Simulation summary

Ba3SiSe5 in Pnma by r2SCAN+rVV10 → cell volume per atom 30 Å3/atom
Co11Mn4Ge5 in R-3m by r2SCAN → cell volume per atom 12 Å3/atom
NaFeTe2O6 in Pbca by r2SCAN+U → cell volume per atom 14 Å3/atom [lab value: volume = 13.78 Å³/atom (293 K, diffraction)]
Sc8Fe2Al in C2/m by r2SCAN → cell volume per atom 21 Å3/atom
Cu3GeS4 in I-42m by r2SCAN → cell volume per atom 18 Å3/atom [lab value: Cu3GeS4 (C2/c): volume = 28.57 Å³/atom (296 K, diffraction)]
In2ZnAu8 in Immm by r2SCAN → cell volume per atom 19 Å3/atom
Ra2AgScO4 in P4/mmm by r2SCAN → cell volume per atom 18 Å3/atom
Ni2UO10P2 in C2/m by r2SCAN+U → cell volume per atom 12 Å3/atom
Au5Ta in P-62m by r2SCAN → cell volume per atom 17 Å3/atom
CaSrB12 in Fm-3m by r2SCAN → cell volume per atom 10 Å3/atom
AcCr3B4O12 in R32 by r2SCAN+U → cell volume per atom 10 Å3/atom
GaCu2Pd6 in Fmmm by r2SCAN → cell volume per atom 14 Å3/atom
Ca4MgPd3 in I4/mcm by r2SCAN → cell volume per atom 23 Å3/atom
CaPtCuSi2 in I-4m2 by r2SCAN → cell volume per atom 17 Å3/atom
CrTiGeC in P-3m1 by r2SCAN → cell volume per atom 13 Å3/atom
InPt2Zr2 in P4/mbm by r2SCAN → cell volume per atom 20 Å3/atom
Rb3Sc3TiSe8 in R-3m by r2SCAN+rVV10 → cell volume per atom 28 Å3/atom
La5In2Sn in I4/mcm by r2SCAN → cell volume per atom 33 Å3/atom
La2Rh6SnB in R-3m by r2SCAN → cell volume per atom 18 Å3/atom
zinc pyrophosphate (Zn2P2O7) in P-1 by r2SCAN → cell volume per atom 11 Å3/atom [lab value: Zn2P2O7 (C2/c): volume = 11.02 Å³/atom (350 K, diffraction)]
Pt2B in Fddd by r2SCAN → cell volume per atom 13 Å3/atom
RuMg2Y in Cmcm by r2SCAN → cell volume per atom 21 Å3/atom
ZrCo5 in P6/mmm by r2SCAN → cell volume per atom 13 Å3/atom
AlPd12Sc3 in P4/mmm by r2SCAN → cell volume per atom 15 Å3/atom